Compound & Space group & Case & Method & Cell volume per atom [Å³/atom] & observed \\
\hline
Ce₃Ga₅ & #63 & - & GGA-PBE & 22.7 & - \\
Mg₂RuB₂ & #71 & - & r²SCAN & 11.8 & - \\
NbRuB & #51 & - & r²SCAN & 12.2 & - \\
CaMgPb & #62 & - & r²SCAN & 27.8 & - \\
Eu₂BN₂Br & #58 & - & r²SCAN & 20.7 & - \\
YRhAl & Pnma & - & GGA-PBE & 19.3 & - \\
UIn₃ & #221 & - & r²SCAN & 24.8 & volume 24.35 Å³/atom (diffraction) \\
K₃Bi₂O₂F₅ & #63 & spin polarisation off & r²SCAN & 16.9 & - \\
B2H5Cl & P21 & - & r2SCAN+D4 & 12.7 & - \\
Na₂Mn₄Cl₁₁ & #12 & - & r2SCAN+U & 23.9 & - \\
MgMn₂Cr₂O₈ & #44 & - & r2SCAN+U & 10.8 & - \\
Ac₂AgAl & #225 & - & r²SCAN & 31.6 & - \\
EuMgAs2 & P63/mmc & - & r²SCAN & 24.0 & - \\
CaFe₂Co₂B₄ & #81 & - & r²SCAN & 10.3 & - \\
CsAlH₂ & #63 & - & r²SCAN & 23.9 & - \\
Lu₂Ni₉Zn₈ & #166 & - & r²SCAN & 13.3 & - \\
O₂H₅I & #8 & - & r2SCAN+rVV10 & 12.8 & - \\
As₃O₄F & #1 & - & r2SCAN+rVV10 & 16.0 & - \\
KBi2FeO6 & R3 & - & r²SCAN & 13.6 & - \\
double perovskite lanthanum magnesium titanate & - & - & GGA-PBE & 12.5 & volume 12.10 Å³/atom (diffraction) \\
Co₂₁B₆Sb₂ & #225 & - & r²SCAN & 10.0 & volume 10.25 Å³/atom (diffraction) \\
YBiO₂Cl₂ & #99 & - & r2SCAN+rVV10 & 17.5 & - \\
CsAuThTe₃ & #63 & - & r2SCAN+rVV10 & 36.2 & - \\
LuMg₂Rh₅Bi₂ & #166 & - & r²SCAN & 17.1 & - \\